{"formula": "C9H5N", "sg": "P-1", "case": "at 3 GPa", "xc": "r2SCAN+D3(BJ)", "a-axis lattice constant [Å]": 3.485, "b [Å]": 8.318, "length of lattice vector c [Å]": 9.926, "density ρ [g/cm^3]": 1.541, "mean nearest-neighbour distance [Å]": 1.145, "shortest H–neighbor distance in the first coordination shell [Å]": 1.078}
{"formula": "CaCoP2Rh", "sg": "I-4m2", "xc": "DFT (r2SCAN)", "a-axis lattice constant [Å]": 3.965, "length of lattice vector c [Å]": 9.542, "density ρ [g/cm^3]": 5.841, "mean nearest-neighbour distance [Å]": 2.463, "shortest Co–neighbor distance in the first coordination shell [Å]": 2.317, "longest Co–X distance (X = first-shell neighbor) [Å]": 2.317}
{"formula": "C20H12N4NiS8", "sg": "P-1", "case": "at 2 GPa", "xc": "rVV10", "a-axis lattice constant [Å]": 5.611, "b [Å]": 7.303, "length of lattice vector c [Å]": 12.95, "density ρ [g/cm^3]": 2.041, "mean nearest-neighbour distance [Å]": 1.307, "shortest C–neighbor distance in the first coordination shell [Å]": 1.091}
{"formula": "Cl2CrF", "sg": "Immm", "case": "+1% (001) biaxial strain", "xc": "r2SCAN+rVV10", "a-axis lattice constant [Å]": 3.412, "b [Å]": 3.872, "length of lattice vector c [Å]": 11.40, "density ρ [g/cm^3]": 3.129, "mean nearest-neighbour distance [Å]": 2.139, "shortest Cr–neighbor distance in the first coordination shell [Å]": 1.936}
{"formula": "Nb5CN4", "sg": "R-3m", "xc": "DFT (r2SCAN)", "a-axis lattice constant [Å]": 3.133, "length of lattice vector c [Å]": 38.36, "density ρ [g/cm^3]": 8.136, "mean nearest-neighbour distance [Å]": 2.195, "shortest N–neighbor distance in the first coordination shell [Å]": 2.191, "longest N–X distance (X = first-shell neighbor) [Å]": 2.287}
{"formula": "Ge5SiV2W", "sg": "P1", "xc": "DFT (r2SCAN)", "a-axis lattice constant [Å]": 4.767, "b [Å]": 4.771, "length of lattice vector c [Å]": 6.546, "density ρ [g/cm^3]": 8.708, "mean nearest-neighbour distance [Å]": 2.547, "shortest V–neighbor distance in the first coordination shell [Å]": 2.538}
{"formula": "HfRu2Cu", "sg": "P4/mmm", "case": "at 8 GPa", "xc": "DFT (r2SCAN)", "a-axis lattice constant [Å]": 3.873, "length of lattice vector c [Å]": 3.755, "density ρ [g/cm^3]": 13.09, "mean nearest-neighbour distance [Å]": 2.697, "shortest Ru–neighbor distance in the first coordination shell [Å]": 2.697, "longest Ru–X distance (X = first-shell neighbor) [Å]": 2.739}
{"formula": "φ-AgIn2", "sg": "I4/mcm", "case": "uniaxially strained by +1.5% along [001]", "xc": "DFT (r2SCAN)", "remark": "doubtful: the k-mesh, or the interpolation on it, may be too coarse", "a-axis lattice constant [Å]": 6.825, "length of lattice vector c [Å]": 5.821, "shortest Ag–neighbor distance in the first coordination shell [Å]": 2.911, "measured": "unstrained AgIn2 (I4/mcm): a = 6.881, c = 5.62 Å (X-ray diffraction)"}
{"formula": "NbAg2", "sg": "P6/mmm", "xc": "DFT (r2SCAN)", "a-axis lattice constant [Å]": 4.690, "length of lattice vector c [Å]": 2.699, "density ρ [g/cm^3]": 9.969, "mean nearest-neighbour distance [Å]": 2.699, "shortest Ag–neighbor distance in the first coordination shell [Å]": 2.699, "longest Ag–X distance (X = first-shell neighbor) [Å]": 3.025}
{"formula": "VW3", "sg": "Immm", "case": "-0.8% (010) biaxial strain", "xc": "DFT (r2SCAN)", "a-axis lattice constant [Å]": 3.105, "b [Å]": 4.458, "length of lattice vector c [Å]": 8.749, "density ρ [g/cm^3]": 16.52, "mean nearest-neighbour distance [Å]": 2.677, "shortest V–neighbor distance in the first coordination shell [Å]": 2.672}
{"formula": "CoTa8", "sg": "I4/mmm", "case": "-1% (001) biaxial strain", "xc": "DFT (r2SCAN)", "a-axis lattice constant [Å]": 9.536, "length of lattice vector c [Å]": 3.356, "density ρ [g/cm^3]": 16.40, "mean nearest-neighbour distance [Å]": 2.768, "shortest Co–neighbor distance in the first coordination shell [Å]": 2.750, "longest Co–X distance (X = first-shell neighbor) [Å]": 2.750}
{"formula": "Ir7Sn", "sg": "Fm-3m", "xc": "DFT (r2SCAN)", "a-axis lattice constant [Å]": 7.806, "density ρ [g/cm^3]": 20.45, "mean nearest-neighbour distance [Å]": 2.760, "shortest Ir–neighbor distance in the first coordination shell [Å]": 2.760, "longest Ir–X distance (X = first-shell neighbor) [Å]": 2.760}
{"formula": "MgN5Zr4", "sg": "Immm", "case": "-1.5% (001) biaxial strain", "xc": "DFT (r2SCAN)", "a-axis lattice constant [Å]": 3.179, "b [Å]": 4.466, "length of lattice vector c [Å]": 16.24, "density ρ [g/cm^3]": 6.612, "mean nearest-neighbour distance [Å]": 2.233, "shortest Mg–neighbor distance in the first coordination shell [Å]": 2.233}
{"formula": "zinc metasilicate", "sg": "Ibam", "case": "uniaxially strained by +2% along [001]", "xc": "DFT (r2SCAN)", "a-axis lattice constant [Å]": 9.336, "b [Å]": 10.68, "length of lattice vector c [Å]": 5.585, "density ρ [g/cm^3]": 3.376, "mean nearest-neighbour distance [Å]": 1.686, "shortest Si–neighbor distance in the first coordination shell [Å]": 1.618, "measured": "unstrained ZnSiO3 (amorphous): density 3.86 g/cm³ (glass)"}
{"formula": "cadmium sulphide", "sg": "R3m", "xc": "hybrid DFT (HSE06)", "a-axis lattice constant [Å]": 4.167, "length of lattice vector c [Å]": 30.52, "density ρ [g/cm^3]": 4.705, "mean nearest-neighbour distance [Å]": 2.548, "shortest S–neighbor distance in the first coordination shell [Å]": 2.547, "longest S–X distance (X = first-shell neighbor) [Å]": 2.553, "measured": "CdS (wurtzite, zincblende): density 4.82 g/cm³ (300 K)"}
{"formula": "In2O4SiZn", "sg": "C2/m", "case": "+4.5% (001) biaxial strain", "xc": "DFT (r2SCAN)", "a-axis lattice constant [Å]": 13.53, "b [Å]": 3.005, "length of lattice vector c [Å]": 5.110, "density ρ [g/cm^3]": 6.236, "mean nearest-neighbour distance [Å]": 1.976, "shortest In–neighbor distance in the first coordination shell [Å]": 2.287}
{"formula": "ramsdellite-type titania", "case": "uniaxially strained by -2.4% along [001]", "xc": "hybrid DFT (HSE06)", "a-axis lattice constant [Å]": 9.529, "b [Å]": 2.958, "length of lattice vector c [Å]": 4.776, "density ρ [g/cm^3]": 3.941, "mean nearest-neighbour distance [Å]": 1.883, "shortest Ti–neighbor distance in the first coordination shell [Å]": 1.874, "measured": "TiO2 (Pnma): a = 9.459, b = 2.958, c = 4.902 Å (diffraction, on the paper's own axes); unstrained TiO2 (TiO2-R (ramsdellite), Pnma): density 3.87 g/cm³"}
{"formula": "Fe3Ni", "sg": "P2/m", "case": "uniaxially strained by +1% along [100]", "xc": "DFT-PBEsol", "a-axis lattice constant [Å]": 2.447, "b [Å]": 3.964, "length of lattice vector c [Å]": 4.638, "density ρ [g/cm^3]": 8.479, "mean nearest-neighbour distance [Å]": 2.416, "shortest Ni–neighbor distance in the first coordination shell [Å]": 2.426}
{"formula": "MgPb3S3Se", "sg": "R3m", "xc": "DFT (r2SCAN)", "a-axis lattice constant [Å]": 4.104, "length of lattice vector c [Å]": 41.12, "density ρ [g/cm^3]": 6.818, "mean nearest-neighbour distance [Å]": 2.886, "shortest S–neighbor distance in the first coordination shell [Å]": 2.728, "longest S–X distance (X = first-shell neighbor) [Å]": 2.994}
{"formula": "Mg2Y3", "sg": "P4/mmm", "case": "at 6 GPa", "xc": "DFT (r2SCAN)", "a-axis lattice constant [Å]": 3.632, "length of lattice vector c [Å]": 19.48, "density ρ [g/cm^3]": 4.077, "mean nearest-neighbour distance [Å]": 3.197, "shortest Mg–neighbor distance in the first coordination shell [Å]": 3.166, "longest Mg–X distance (X = first-shell neighbor) [Å]": 3.173}
{"formula": "C6H8As2", "sg": "P2_1/c", "case": "at 4 GPa", "xc": "r2SCAN+D3(BJ)", "a-axis lattice constant [Å]": 5.107, "b [Å]": 4.823, "length of lattice vector c [Å]": 12.27, "density ρ [g/cm^3]": 2.714, "mean nearest-neighbour distance [Å]": 1.221, "shortest H–neighbor distance in the first coordination shell [Å]": 1.086}
{"formula": "Ge14PbSi", "sg": "P3m1", "case": "at 2 GPa", "xc": "DFT (r2SCAN)", "a-axis lattice constant [Å]": 4.004, "length of lattice vector c [Å]": 26.51, "density ρ [g/cm^3]": 5.651, "mean nearest-neighbour distance [Å]": 2.442, "shortest Pb–neighbor distance in the first coordination shell [Å]": 2.601, "longest Pb–X distance (X = first-shell neighbor) [Å]": 2.700}
{"formula": "cadmium aluminate", "sg": "P2_1/m", "case": "-2% (001) biaxial strain", "xc": "DFT (r2SCAN)", "a-axis lattice constant [Å]": 5.456, "b [Å]": 3.640, "length of lattice vector c [Å]": 7.154, "density ρ [g/cm^3]": 5.493, "mean nearest-neighbour distance [Å]": 1.921, "shortest Cd–neighbor distance in the first coordination shell [Å]": 2.288}
{"formula": "Ag4GeSe8TiZn2", "sg": "C2", "xc": "DFT (r2SCAN)", "a-axis lattice constant [Å]": 8.472, "b [Å]": 11.10, "length of lattice vector c [Å]": 8.480, "density ρ [g/cm^3]": 5.476, "mean nearest-neighbour distance [Å]": 2.462, "lattice parameter β (conventional cell) [deg]": 90.06}